BiCuOSe (bismuth copper selenium oxide) (space group P4/nmm, tetragonal); r²SCAN; calculated direct band gap 0.63 eV
ZrVP (space group Pnma), (103) surface; r²SCAN; γ_surf 2.35 J/m^2
GaSbO4 (gallium antimonate) (space group P-42_1m, tetragonal); r2SCAN+rVV10; magnetic moment 0.00 μ_B/atom
NaSnBr3 (space group R-3); DD-RSH-CAM with spin-orbit coupling; calculated excess of the smallest direct bandgap over the fundamental bandgap at the DD-RSH-CAM level 0.12 eV
Cu2ZrS3 (space group C2/c); r²SCAN; formation enthalpy -0.94 eV atom⁻¹
ThOS (space group P4/nmm); r2SCAN+D4; magnetic moment 0.00 μ_B/atom
Ge, doped with 10^19.8 cm⁻³ Ga, grown at 840 °C; VASP (PBEsol with hybrid band edges); decimal logarithm of the hole number density per cubic centimetre 19.80; log₁₀ of the charge carried by compensating defects in e per cm³ 12.27; base-10 logarithm of the equilibrium solubility in cm⁻³ 20.62; supersaturation of the dopant -0.518 eV
La3Ca(111) surface (space group Pm-3m, cubic); GGA-PBE; E_vac − EF 3.05 eV
γ-Nb4N3(100) surface (space group I4/mmm, tetragonal); GGA-PBE; E_vac − EF 3.18 eV
HfNAt (space group Pmmn, orthorhombic); r2SCAN+D4; formation enthalpy -1.54 eV atom⁻¹
ThIF3 (space group Pnma, orthorhombic); r2SCAN+rVV10; crystallographic density Dx 7.60 g cm⁻³; energy above the lowest-energy combination of other phases 60 meV per atom; cohesive energy per atom 5.72 eV atom⁻¹
Tl2SnCl6 (thallium hexachlorostannate) (space group Fm-3m, cubic); r2SCAN+rVV10; maximum eigenvalue of the hole effective-mass tensor 1.53 m₀; VB1–VB2 splitting at the VBM 0.02 eV; smallest splitting between the lowest and next conduction bands near the conduction band minimum 4.01 eV; smallest separation ΔE_min to the next band for near-edge hole states 0.00 eV
Ga2Cu2La2Ge4H (space group P1, triclinic), non-spin-polarized; r²SCAN; crystallographic density Dx 6.96 g cm⁻³; cohesive energy per atom 3.97 eV atom⁻¹; N(EF) 0.333 per eV per atom
BaAlO4B (space group Pccn, orthorhombic); r²SCAN; crystallographic density Dx 3.74 g cm⁻³; energy above the lowest-energy combination of other phases 6 meV per atom; cohesive energy per atom 6.42 eV atom⁻¹
AuMg3(11-23) surface (space group P6_3/mmc, hexagonal); r²SCAN; γ_surf 1.00 J/m^2
AlCa3P3 (space group Pnma, orthorhombic); r²SCAN; formation enthalpy -1.28 eV atom⁻¹
Al2O3: α-Al2O3 with 1 C and 1 N added, and 1 Al and 2 O removed, structure ac2a6a; r²SCAN; relative energy (starting structure = 0) -1.97 eV
antiperovskite CdNi3N; r2SCAN+rVV10; formation enthalpy -0.13 eV atom⁻¹
Rb2HgO2 (space group I4/mmm); r²SCAN; formation enthalpy -1.16 eV atom⁻¹
CdIn2S4 (cadmium thioindate) (space group I-4, tetragonal); HSE06+D3; calculated electronic band gap 2.60 eV [measured: CdIn2S4 (Fd-3m): band gap = 2.2 eV (single crystal, 0 K, electrical measurements)]
Y2ZrSe5 (space group Pnma); r²SCAN; magnetic moment 0.00 μ_B/atom
Bi2Pb2Eu (space group P-3m1, trigonal); r2SCAN+rVV10; crystallographic density Dx 8.99 g cm⁻³; cohesive energy per atom 3.13 eV atom⁻¹; N(EF) 0.142 per eV per atom
germanium in Al24Ga24N48; VASP (PBEsol, Makov-Payne); depth of the (+/−) level -0.525 eV; vertical (optical) ionisation energy 1.08 eV
AgPtBa2(101) surface (space group P2_1/m, monoclinic); r²SCAN; γ_surf 0.46 J/m^2